Crystal & Space group & Method & Cell volume per atom [Å^3/atom] & observed \\
\hline
CuCaGe & P6$_3$/mmc & r²SCAN & 20.6 & CuCaGe (Pna21): volume 19.46 Å³/atom (diffraction) \\